First-principles data

- zinc-blende GaP: HSE06@PBE calculated smallest direct gap 2.779 eV [measured: smallest direct gap 2.78 eV (zincblende, 300 K, at zone centre)]
- In4GaAlP6 [No. 8], +2.25% shear strain between [001] and [010]: PBEsol calculated smallest direct gap 0.909 eV
- Ba3ZrTi2O9 [No. 99]: r²SCAN+rVV10 calculated smallest direct gap 2.447 eV
- orthorhombic ZnSiN2: HSE06 calculated smallest direct gap 5.153 eV
- Sn3HfF10 [Pmmm]: LDA calculated smallest direct gap 2.330 eV
- SrCdO2 [No. 166], on the lattice of SrCaO2: PBE calculated smallest direct gap 1.803 eV
- layered Li2MnO3 [C2/m], +1.6% uniaxial strain along [010]: LDA calculated smallest direct gap 1.496 eV [measured: unstrained Li2MnO3 (C2/m): band gap 2.17 eV (powder, diffuse reflectance)]
- CsCl-type RbCl, +3.6% uniaxial strain along [110], other dimensions held: GW (G0W0 from LDA) calculated smallest direct gap 7.673 eV [measured: unstrained RbCl (rocksalt, Fm-3m): band gap 8.2 eV (80 K, direct, Γ15(3/2)-Γ1 interband threshold, optical absorption)]